rh-In2O3(0001) slab, film 9.8 angstroms in thickness
functional: HSE06@PBE
CBM depth below vacuum: 5.0 eV
expt.: In2O3 (Ia-3): electron affinity = 4.5 eV

P, sheet, under +0.8% of biaxial strain in its plane
functional: PBE
CBM depth below vacuum: 4.1 eV

rutile TiO2 [P42/mnm], (001) surface, 5.9 Å film
functional: PBE
CBM depth below vacuum: 4.2 eV
expt.: TiO2 (rutile, P42/mnm): electron affinity = 4 eV

Au2SO4 [Fddd], sheet, 1 layer
functional: r²SCAN+D3(BJ)
CBM depth below vacuum: 3.9 eV

TiSSe, atomically thin sheet
functional: PBEsol
remark: doubtful
CBM depth below vacuum: 5.8 eV

CrPS4 [C2/m], atomically thin sheet, 2 layers thick
functional: HSE06
CBM depth below vacuum: 4.5 eV

BeO(100) slab [P42/mnm], film 11.5 angstroms in thickness
functional: HSEsol
CBM depth below vacuum: 1.0 eV
expt.: BeO (P63mc): electron affinity = 1.5 eV

Sr2HfZrO6 [I4/m], (100) surface, 11.5 Å film
functional: PW91
CBM depth below vacuum: 1.8 eV

ScInSb2Te6, atomically thin sheet
functional: HSEsol
remark: doubtful
CBM depth below vacuum: 4.6 eV

In2AlN3(100) slab [Cmc21], film 15.4 angstroms in thickness
functional: PBE
CBM depth below vacuum: 4.4 eV

zinc blende AlN(110) slab, film 9.3 angstroms in thickness
functional: LDA
CBM depth below vacuum: 3.4 eV
expt.: AlN (P63mc): electron affinity = 1.9 eV

NaCl-type SrTe(110) slab, film 9.4 angstroms in thickness
functional: HSE06@PBE
CBM depth below vacuum: 2.2 eV
expt.: SrTe (Fm-3m): electron affinity = 2.4 eV (temperature dependence of conductivity and thermionic emission)

SnSiGe2(11-20) slab [P3m1], d_slab = 8.2 Å, hydrogen termination
functional: LDA
CBM depth below vacuum: 3.7 eV

ZrO2(101) slab [P42/nmc], film 5.9 angstroms in thickness
functional: r²SCAN+D3(BJ)
CBM depth below vacuum: 2.8 eV
expt.: ZrO2 (phase not stated): electron affinity = 2.07 eV

ScInN2 [R-3m], (10-10) surface, 3.8 Å film
functional: PBE
CBM depth below vacuum: 4.0 eV

rock salt ScN(001) slab [Fm-3m], film 4.5 angstroms in thickness
functional: WC
CBM depth below vacuum: 2.9 eV

CdH2O2, atomically thin sheet
functional: HSE06+D3(BJ)
CBM depth below vacuum: 1.7 eV

LiH [Fm-3m], (001) surface, 4.0 Å film
functional: rSCAN
CBM depth below vacuum: 1.7 eV

In3As2Sb(11-20) slab [P3m1], film 4.4 angstroms in thickness
functional: PBEsol
CBM depth below vacuum: 3.7 eV

SnGe2Te3(010) slab [Cm], film 8.6 angstroms in thickness
functional: PW91
CBM depth below vacuum: 3.9 eV

PbSe, slab cut parallel to the (001) plane, approx. thickness 9 Å, Ge instead of the outermost Pb
functional: WC
CBM depth below vacuum: 4.7 eV

La2YScO6(010) slab [Cm], film 7.5 angstroms in thickness
functional: HSE06
CBM depth below vacuum: 1.0 eV

SrGaSiH(11-20) slab [P3m1], film 8.4 angstroms in thickness
functional: HSE06@PBE
CBM depth below vacuum: 3.1 eV

Sb4S3Te3 [Cm], atomically thin sheet, 1L nanosheet
functional: PBE+D3
remark: doubtful
CBM depth below vacuum: 4.9 eV

InCl, slab cut parallel to the (001) plane, approx. thickness 9 Å, Au instead of the outermost In
functional: r²SCAN
CBM depth below vacuum: 3.6 eV

Li2ZrF6 [P-31m], (10-10) surface, 8.6 Å film
functional: LDA
CBM depth below vacuum: 2.2 eV

In4Te2SeS, sheet
functional: r²SCAN
remark: doubtful
CBM depth below vacuum: 4.0 eV

GaAlPSb [P3m1], (11-20) surface, 8.2 Å film
functional: PBE
CBM depth below vacuum: 3.6 eV

Ga3P3H2 [R3m], atomically thin sheet, 2 layers thick
functional: PBE+D3(BJ)
remark: doubtful
CBM depth below vacuum: 2.2 eV

Mg3P2(11-20) slab [P-3m1], film 8.3 angstroms in thickness
functional: LAK
CBM depth below vacuum: 3.0 eV

CsKBr2(11-20) slab [R-3m], film 9.9 angstroms in thickness
functional: PW91
CBM depth below vacuum: 1.7 eV

Pb3Sn2SSe4(11-20) slab [R3m], film 4.2 angstroms in thickness
functional: PBEsol
CBM depth below vacuum: 3.4 eV